Computed values

Q: What does PBE+D3(BJ) give for InGa$_3$TeSe$_3$ (P3m1, No. 156) (ε$_{biax}$ = -1.6% in the (0001) plane)?
A: The hole mass (harmonic mean over directions) is 0.225 m_e.

Q: What does PBEsol give for VNbO$_4$ (Cmmm, No. 65) (under uniaxial strain of -3.6% in the [100] direction, other dimensions fixed)?
A: The calculated band gap is 0.00 eV.

Q: What does PBE+D3(BJ) give for W2MoVS8 (Pmm2) (-1% biaxial strain in the (010) plane)?
A: The longest distance from V to its first shell of neighbours is 2.359 Å and the strain normal to the (010) plane is 0.331 %.

Task: estimate the HSE06@PBE result for ordered In$_{0.25}$Ga$_{0.75}$Se (Cm, No. 8) (under uniaxial strain of +2.25% in the [100] direction, other dimensions fixed).
Answer: calculated smallest direct gap 1.367 eV

Task: estimate the SCAN result for AlSb (F-43m) (+2% biaxial strain in the (001) plane).
Answer: lowest optical phonon at the zone centre (negative if imaginary) 310.5 cm⁻¹

Q: What does SevenNet-l3i5 (machine-learned potential) give for CsYO2 (P63/mmc) (at 3 GPa)?
A: The volume is 18.3 Å³/atom.

Task: estimate the PBEsol result for KPdF$_3$ (Pm-3m, No. 221).
Answer: longitudinal speed of sound in a polycrystal 4.876 km/s, transverse speed of sound in a polycrystal 2.130 km/s and elastic Debye temperature 289.7 K

Task: estimate the r²SCAN result for Ag$_2$In (P6$_3$/mmc, No. 194) (pressure: 10 GPa).
Answer: volume 17.4 Å³/atom

Task: estimate the PBE+D3(BJ) result for NbSn$_3$S$_4$Se$_4$ (Pm, No. 6).
Answer: calculated band gap 0.00 eV

Task: estimate the PBE result for Ti$_3$NbO$_8$ (P2/m, No. 10) (ε$_{biax}$ = +1.5% in the (100) plane) (remark: doubtful).
Answer: density of states within about 0.4 eV of the Fermi level 0.371 states/eV per atom

Q: What does PET-OMat-S (machine-learned potential) give for Pt$_3$PdSi$_4$ (Pm, No. 6) (ε$_{biax}$ = -1.6% in the (001) plane)?
A: The energy relative to the unstrained cell is 6.667 meV/atom and the mean in-plane stress, positive in tension is -4.208 GPa.

Task: estimate the r²SCAN result for ordered Si$_{0.5}$Ge$_{0.5}$ (P-6m2, No. 187) (ε$_{biax}$ = -1% in the (10-10) plane).
Answer: calculated smallest direct gap 0.722 eV

Q: What does PBE give for ordered Hf$_{0.5}$Zr$_{0.5}$N (P4/mmm, No. 123)?
A: The elastic Debye temperature is 557.1 K.

Task: estimate the LDA result for tetragonal HfO$_2$ (ε$_{biax}$ = +2.25% in the (001) plane).
Answer: strain normal to the (001) plane -0.866 %

Q: What does GFN1-xTB (tight binding) give for Pb$_4$SnSe$_5$ (I4/mmm, No. 139)?
A: The shear modulus (Hill average) is 46.35 GPa, the Young's modulus (Hill average) is 120.1 GPa, the elastic constant C11 is 162.8 GPa, the elastic constant C12 is 130.3 GPa, the elastic constant C13 is 1.50 GPa and the elastic constant C33 is 288.0 GPa.

Task: estimate the SevenNet-l3i5 (machine-learned potential) result for SrCl$_2$ (Pnnm, No. 58) (remark: doubtful).
Answer: energy of formation -2.51 eV/atom
Experiment gives SrCl2 (Fm-3m) a formation enthalpy of -828.4 kJ/mol (298 K).

Q: What does rVV10 give for SnBiSbS$_4$ (R3m, No. 160) (remark: without LO-TO splitting)?
A: The top optical phonon is 250 cm-1.

Q: What does PBE+D4 give for a 2D form of As$_2$S$_3$ (uniaxial strain of -2% in the sheet plane, transverse to the shortest primitive vector)?
A: The ionization energy is 5.69 eV.

Q: What does PET-MAD-S 1.6 (machine-learned potential) give for Cr$_3$B$_4$ (Immm, No. 71)?
A: The volume is 7.8 Å³/atom.
Experimentally, it has a volume of 8.20 Å³/atom (diffraction).

Task: estimate the PBE result for ZrMoN$_2$ (P-3m1, No. 164) (-2% [0001] uniaxial strain).
Answer: density of states within about 0.2 eV of the Fermi level 0.355 states/eV per atom

Q: What does PBEsol give for TiZr$_2$Ta$_5$Si$_4$ (Cmm2, No. 35)?
A: The energy of formation is -0.67 eV/atom.

Task: estimate the HSE06+D3(BJ)-ATM result for Y$_2$InN$_3$ (P-3m1, No. 164) (pressure: 10 GPa).
Answer: calculated band gap 2.30 eV

Q: What does PBEsol give for CaZrPd$_4$As$_2$ (R-3m, No. 166) (pressure: 2 GPa)?
A: The lattice constant a is 4.538 Å, the lattice constant c is 22.86 Å, the density is 8.636 g/cm³, the mean distance to the nearest neighbour is 2.673 Å and the mean distance from the As site to its 14 nearest neighbours is 2.998 Å.

Q: What does RPBE give for a 2D form of Hf$_3$S$_5$Se (biaxial strain ε$_∥$ = +0.75%)?
A: The electron affinity is 4.91 eV.